First-principles data

We ran DFT (PBE) on Cd8S4Se3Te (Pm) and found that its formation energy from the elements is -0.60 eV atom⁻¹. We ran r2SCAN meta-GGA on Ta2NbAlCN3 (Pmm2) and found that its formation energy from the elements is -0.96 eV atom⁻¹. We ran DFT (PBE) on orthorhombic SnSiO4 (Pmn21) and found that its formation energy from the elements is -1.95 eV atom⁻¹. We ran PBE+D3(BJ) on a nanosheet of rhombohedral Ge2WCrTe6 (R3) (1 layer) and found that its formation energy from the elements is 0.16 eV atom⁻¹. When ilmenite-type ZnGeO3 (R-3) is calculated with DFT-LDA (remark: doubtful: it includes the strain energy of another functional's geometry), the formation energy from the elements is -1.86 eV atom⁻¹. When tetragonal AlHfZrNbO8 (I-4) is calculated with SevenNet-l3i5 (machine-learned potential), the formation energy from the elements is -3.05 eV atom⁻¹. When a sheet of Ga3Se2S (Cm) (1 layer) is calculated with DFT-LDA (remark: doubtful: it includes the strain energy of another functional's geometry), the formation energy from the elements is -0.58 eV atom⁻¹. We ran WC on monoclinic Pd3Pt2NiSi2Ge (Pm) (remark: doubtful: it includes the strain energy of another functional's geometry) and found that its formation energy from the elements is -0.63 eV atom⁻¹. When Cd2Zn2SSe3 (Pm) is calculated with MACE-MPA-0 (machine-learned potential), the formation energy from the elements is -0.67 eV atom⁻¹. When orthorhombic zinc indium aluminum oxide ZnInAlO4 (Imma) is calculated with DFT (PBE), the formation energy from the elements is -2.01 eV atom⁻¹. We ran PBE+D3(BJ) on a nanosheet of monoclinic Hf3S5Se (Cm) (1 layer) and found that its formation energy from the elements is -1.55 eV atom⁻¹. We ran DFT (PBEsol) on monoclinic IrPtGeSi (Pm) (remark: doubtful: it includes the strain energy of another functional's geometry) and found that its formation energy from the elements is -0.62 eV atom⁻¹. When LuS (Fm-3m) is measured, the formation enthalpy is -416.6 kJ/mol (powder, 298 K, Knudsen effusion mass spectrometry with Gibbs-Duhem integration). We ran DFT (PBEsol) on B1 LuS and found that its formation energy from the elements is -2.01 eV atom⁻¹. When rhombohedral gallium aluminum oxide GaAlO3 (R32) is calculated with DFT (PBE), the formation energy from the elements is -2.37 eV atom⁻¹. We ran PET-OMat-S (machine-learned potential) on SrCaZn4P4 (C2/m) and found that its formation energy from the elements is -0.70 eV atom⁻¹. When HfGa2-type TiAl2 is calculated with DFT (PBEsol), the formation energy from the elements is -0.44 eV atom⁻¹. We ran DFT-LDA on tetragonal rubidium gallium fluoride RbGaF4 (I-4m2) and found that its formation energy from the elements is -2.78 eV atom⁻¹. When Ti2C (R-3m) is calculated with PW91 (remark: doubtful: it includes the strain energy of another functional's geometry), the formation energy from the elements is -0.69 eV atom⁻¹. We ran DFT (PBEsol) on rhombohedral Sr2PbAl3Ge3H3 (R3) and found that its formation energy from the elements is -0.31 eV atom⁻¹. We ran DFT (PBEsol) on Cd4Te2SeS (P-42m) and found that its formation energy from the elements is -0.47 eV atom⁻¹. When a sheet of Hf2SnS6 (C2/m) (1 layer) is calculated with PBE+D3(BJ), the formation energy from the elements is -1.19 eV atom⁻¹. When orthorhombic magnesium cadmium lead oxide MgCdPbO4 (Imma) is calculated with PBE+D3(BJ) (remark: doubtful: it includes the strain energy of another functional's geometry), the formation energy from the elements is -1.40 eV atom⁻¹. We ran PET-OMat-S+D3(BJ) (machine-learned potential) on a nanosheet of monoclinic In6Se5S (Cm) (1 layer) and found that its formation energy from the elements is -0.44 eV atom⁻¹. As measured, Ge2Sb2Te5 (layered tetradymite-like, P-3m1) has a formation enthalpy of -96.16 kJ/mol (298 K, silver-saturated, extrapolated from 455-505 K, EMF of galvanic cells). We ran DFT-LDA on monoclinic Ge2Sb2Te5 (Cm) (remark: doubtful: it includes the strain energy of another functional's geometry) and found that its formation energy from the elements is -0.03 eV atom⁻¹.